Calculated properties

[MS2] PtSSe, freestanding sheet, ε_biax = +2% in plane: theoretical smallest direct gap = 1.778 eV
[rSCAN] Bi2AlSc (No. 160): theoretical smallest direct gap = 0.742 eV
[LDA] Al2Ga3P5 (No. 160): theoretical smallest direct gap = 1.715 eV
[HSE06] Bi3AgNa2S6 (No. 12), biaxial ε∥ = -0.5%, (001) plane (remark: doubtful: the step to a band edge, which was taken from another method's bands, may not hold here): theoretical smallest direct gap = 2.033 eV
[HSE06@PBE] Ga2SeS (No. 186), -1.5% biaxial strain parallel to (0001), zero out-of-plane strain: theoretical smallest direct gap = 2.470 eV
[PBE] TaVO5 (I4mm) (remark: doubtful: the gap is so narrow that the bands may be crossed or inverted): theoretical smallest direct gap = 0.095 eV
[PBE] TiGeO4 (Cmmm), +1.6% biaxial strain in the (001) plane, other dimensions held: theoretical smallest direct gap = 1.185 eV
[PBEsol] Al4P3As (No. 121): theoretical smallest direct gap = 1.398 eV
[revPBE] Al2YN3 (No. 156): theoretical smallest direct gap = 2.755 eV
[r²SCAN] InGaBN3 (No. 156): theoretical smallest direct gap = 1.227 eV
[HSE06] NaAuC2N2 (R-3), at 10 GPa: theoretical smallest direct gap = 0.739 eV
[PBE] BiSnSbTe4, freestanding sheet, εyy = +3%, other strain components zero, y in-plane and ⊥ shortest lattice vector: theoretical smallest direct gap = 0.825 eV
[B3LYP] cubic perovskite ZrSrO3, at 5 GPa: theoretical smallest direct gap = 5.634 eV
[PBEsol] GeSe, freestanding sheet, uniaxial strain εxx = +1.5%, x ∥ shortest lattice vector: theoretical smallest direct gap = 0.880 eV
[PBEsol+D3(BJ)] GaIn2P2As (No. 156): theoretical smallest direct gap = 0.172 eV
[HSE06@PBE] InNaCl4 (No. 166), at 4.5 GPa: theoretical smallest direct gap = 4.008 eV
[LDA] LiInO2 (P63/mmc): theoretical smallest direct gap = 1.969 eV
[r²SCAN] Cd3SSeTe (No. 156): theoretical smallest direct gap = 0.450 eV
[GW (G₀W₀@PBE)] MoSe2 (No. 160), lattice parameters set to MoS2 values: theoretical smallest direct gap = 1.753 eV; vs measured: unstrained MoSe2 (P63/mmc): smallest direct gap = 1.54 eV (spectroscopic ellipsometry)
[PBEsol] InScGaAlO6 (R3): theoretical smallest direct gap = 3.066 eV
[GW (G₀W₀@PBE)] half-Heusler SnPtTi, biaxial ε∥ = +3%, (001) plane: theoretical smallest direct gap = 1.532 eV
[HSE06@PBE] BaPbO2 (Pma2), +3% uniaxial strain along [100], other dimensions held: theoretical smallest direct gap = 2.461 eV
[PBE0@PBE] Ga2InN3 (No. 146): theoretical smallest direct gap = 2.381 eV
[HSE06@PBE] HgPbSSe (No. 160), at 3 GPa: theoretical smallest direct gap = 1.267 eV